First-principles data

| Formula | Space group | Functional | Bulk modulus [GPa] | experimental value |
|---|---|---|---|---|
| AlRhPdTa | No. 139 | HSE06 hybrid DFT | 221 | - |
| LuNa3I6 | No. 146 | PET-MAD-S 1.6+D3(BJ) (machine-learned potential) | 17 | - |
| AgBTe2 | I-42d | DFT (PBEsol) | 68 | - |
| cubic HgF2 | - | r2SCAN meta-GGA | 107 | bulk modulus = 94.4 GPa (powder, high-pressure X-ray diffraction) |